Within PET-OMat-S (machine-learned potential), the ordered Ga0.75Al0.25P0.5As0.5(11-20) surface (space group R3m) (film 3.9 angstroms in thickness) is found to have a surface energy γ of 0.5 J m⁻². Within DFT (r2SCAN), NbSe4 (space group P4/mcc) (remark: doubtful: it includes the strain energy of another functional's geometry) is found to have an E_form of -0.6 eV/atom. Within DFT-PBEsol, a (110)-oriented film of ScTaGaAl (around 7 Å in thickness, indices relative to the ordered structure's axes, outermost Al exchanged for Zn) is found to have a calculated Eg of 0.0 eV. Within DFT (r2SCAN), a titanium substitutional on niobium in double perovskite Ba2ScNbO6 (1 out of 4) is found to have a calculated largest energy gap near the Fermi level of 3.159 eV and a calculated ε(lowest unoccupied) − ε(highest occupied) of 0.000 eV. Within DFT-PBEsol, a neutral germanium vacancy defect (site 1 of 3) in ordered Sn0.2Si0.3Ge0.5 (space group I-4m2) (30-atom supercell) is found to have an average outward relaxation of the first-neighbor shell around the defect of -0.371 Å and a largest atomic shift in the host crystal of 0.419 Å. the NaCoF4(010) surface (space group Cmmm) (film 7.1 angstroms in thickness) was studied in PBEsol+U, where its maximum local spin moment equals 3.248 Bohr magnetons. Within DFT-PBEsol, a (111)-oriented film of cobalt disilicide (t ≈ 9 Å, outermost Si atoms replaced with Ti) is found to have a work function φ of 2.9 eV. WSiGe (space group Pmmn) was studied in DFT-PBE, where its average volume per atom equals 15 Å3/atom. Within DFT (r2SCAN), a neutral Al vacancy in GaAlP2 (space group R3m) (28-atom cell, from the pure elements) (remark: doubtful: it includes the strain energy of another functional's geometry) is found to have an E_form of 3.4 eV. As substituting for Sn (next to 4 Au and 2 Cu) in Au2CuSn3 (space group Cmc21) (16.7% As) was studied in DFT (LDA), where its average DOS within approximately ±0.4 eV of the Fermi level equals 0.361 states/eV per atom. In the lab, MgAg (Pm-3m) shows a volume of 18.00 Å³/atom (diffraction). MgAg (space group R-3m) was studied in DFT (LDA), where its average volume per atom equals 17 Å3/atom. PtPdGe2 (space group Pmc21) was studied in AM05 (remark: doubtful: it includes the strain energy of another functional's geometry), where its E_form equals -0.4 eV/atom. Within DFT-PBE, MgSn4Se3Te2 (space group Cm) is found to have a density ρ of 5.688 g/cm³, a mean NN distance of 2.893 Å, a unit-cell parameter a of 13.67 Å, a unit-cell parameter b of 6.193 Å, a lattice parameter c of 9.652 Å and an interaxial angle β in the conventional cell of 134.9 degrees. Li2Sr2CTe (space group Pmn21) was studied in DFT-PBEsol, where its unit-cell parameter a equals 4.110 Å, its unit-cell parameter b equals 7.515 Å, its lattice parameter c equals 8.452 Å, its density ρ equals 4.183 g/cm³, its mean NN distance equals 2.526 Å and its minimum interatomic distance equals 2.223 Å. AgCuAl2 (space group R3m) was studied in SevenNet-0 (machine-learned potential), where its elastic stiffness coefficient c44 equals 38.06 GPa, its νH equals 0.370, its aggregate compressional wave velocity VP equals 4.928 km/s, its transverse wave speed cT in a polycrystalline solid equals 2.237 km/s and its Debye temperature ΘD from the average sound velocity equals 302.1 K. the Ti5CN4(010) surface (space group Immm) (film 4.3 angstroms in thickness) was studied in DFT-PBE, where its surface energy γ equals 1.4 J m⁻². The (110) surface of V2ZnAl (space group P4/mmm) (7.3 Å film) was studied in CHGNet 0.3.0 (machine-learned potential), where its surface energy γ equals 1.2 J m⁻². A chlorine substitutional on sulfur (next to 3 Cd and 1 Hg) in Cd2HgS2Te (space group P3m1) (1 out of 8) was studied in DFT (r2SCAN), where its ΔE_sub equals 0.3 eV. Experimentally, Cu (Fm-3m) has a mean surface energy of 1.67 J/m². Within PET-MAD-S 1.6 (machine-learned potential), the copper(110) surface (space group Fm-3m) (film 3.8 angstroms in thickness) is found to have a surface energy γ of 1.9 J m⁻². Sc2AlIn3N6 (space group P2/m) was studied in PET-OMat-S (machine-learned potential), where its Debye temperature ΘD from the average sound velocity equals 583.3 K. Within DFT-PBEsol, the B19 MoPt(001) surface (film 19.7 angstroms in thickness) is found to have a surface energy γ of 2.5 J m⁻². The (100) surface of HfO2 (space group P42/nmc) (3.6 Å film) was studied in DFT (r2SCAN) (remark: doubtful: it includes the strain energy of another functional's geometry), where its surface energy γ equals 1.1 J m⁻². Within MACE-MPA-0+D3(BJ) (machine-learned potential), a 2D form of β-indium monoselenide (space group P63/mmc) (1-layer) is found to have a cleavage energy of 0.3 J m⁻². Within PET-OMAD-S (machine-learned potential), neutral antisite germanium on the tin sublattice (next to 4 Ge) in ordered Sn0.25Ge0.625Si0.125 (space group R3m) (32-atom supercell, referenced to the pure elements) is found to have an E_form of -0.1 eV.